Q: What does MACE-MPA-0 (machine-learned potential) give for ScLuO₃ (space group R-3c, No. 167)?
A: The mean atomic volume is 13.5 Å³ per atom.

Experiment gives SiO2 (P3221) a volume of 12.54 Å³/atom (diffraction).
Task: estimate the rigid-ion Morse (force field) result for alpha-quartz SiO₂.
Answer: mean atomic volume 12.7 Å³ per atom

Task: estimate the PET-OMat-S (machine-learned potential) result for LaNiSnH₂ (space group P6₃/mmc, No. 194) (+1.5% uniaxial deformation along [0001]).
Answer: mean atomic volume 14.9 Å³ per atom

Task: estimate the PBE result for La4HfTi3O14 (space group R-3m) (-1.2% biaxial strain in the (0001) plane).
Answer: mean atomic volume 13.2 Å³ per atom